DFT results

| Formula | Space group | System | Method | Remark | Result | expt. |
|---|---|---|---|---|---|---|
| trigonal Cu3In2 | P-3m1, #164 | - | PBEsol | - | near-Fermi-level density of states (DOS, window half-width ≈ 0.2 eV) 0.245 states/eV per atom | - |
| Heusler NbCo2Al | Fm-3m, #225 | external pressure of 4 GPa | HSE06 | - | near-Fermi-level density of states (DOS, window half-width ≈ 0.2 eV) 0.144 states/eV per atom; electron spin polarization in an energy window around EF 86.23 %; highest spin magnetic moment among all atomic sites 1.331 μB | NbCo2Al (Fm-3m) at ambient pressure: ordered moment = 0.67 μB (for Co) |
| monoclinic Sr2RuFeO6 | C2/m, #12 | - | OFR2 | - | near-Fermi-level density of states (DOS, window half-width ≈ 0.2 eV) 0.357 states/eV per atom; electron spin polarization in an energy window around EF 19.68 %; highest spin magnetic moment among all atomic sites 3.110 μB | - |
| monoclinic PtNb2S6 | C2/m, #12 | - | GFN1-xTB (tight binding) | - | near-Fermi-level density of states (DOS, window half-width ≈ 0.2 eV) 0.249 states/eV per atom | - |
| Pd2NiGe4 | R-3m | on the lattice of Pd2NiSn4 | HSE06 | - | near-Fermi-level density of states (DOS, window half-width ≈ 0.2 eV) 0.428 states/eV per atom | - |
| rhombohedral Au5Sn | R32, #155 | biaxially strained by -1.5% in the (0001) plane | mBEEF | doubtful: the k-mesh, or the interpolation on it, may be too coarse | near-Fermi-level density of states (DOS, window half-width ≈ 0.2 eV) 0.255 states/eV per atom | - |
| eta2-AlCu | C2/m | +0.75% biaxial strain in the (001) plane | TPSS | - | near-Fermi-level density of states (DOS, window half-width ≈ 0.2 eV) 0.210 states/eV per atom | - |
| rhombohedral Ga2SeTe2 | R-3m, #166 | cell parameters taken from Sb2SeTe2 | r2SCAN+rVV10 | - | near-Fermi-level density of states (DOS, window half-width ≈ 0.2 eV) 0.482 states/eV per atom | - |
| tetragonal SrAuPb2Ge | I4mm, #107 | - | LDA | - | near-Fermi-level density of states (DOS, window half-width ≈ 0.2 eV) 0.432 states/eV per atom | - |
| CaIrIn2 | Cmcm | - | rSCAN | - | near-Fermi-level density of states (DOS, window half-width ≈ 0.2 eV) 0.452 states/eV per atom | - |
| Ca2PbBiO6 | R3 | - | r²SCAN | - | near-Fermi-level density of states (DOS, window half-width ≈ 0.2 eV) 0.188 states/eV per atom | - |
| hexagonal YPtP | P-6m2, #187 | - | TM | - | near-Fermi-level density of states (DOS, window half-width ≈ 0.2 eV) 0.375 states/eV per atom; average electron speed at the Fermi level 5.415 10⁵ m/s | - |
| orthorhombic HfWZr2Si4 | Pmm2, #25 | cell parameters taken from HfWTi2Si4 | HSE06 | - | near-Fermi-level density of states (DOS, window half-width ≈ 0.2 eV) 0.400 states/eV per atom | - |
| Au4Sn | I4/m | - | r²SCAN | - | near-Fermi-level density of states (DOS, window half-width ≈ 0.2 eV) 0.300 states/eV per atom | - |
| tetragonal Y2In2Ge2N | I4/mmm, #139 | - | LDA | - | near-Fermi-level density of states (DOS, window half-width ≈ 0.2 eV) 0.377 states/eV per atom | - |
| orthorhombic Nb2C3 | Cmcm, #63 | - | r²SCAN | - | near-Fermi-level density of states (DOS, window half-width ≈ 0.2 eV) 0.312 states/eV per atom | - |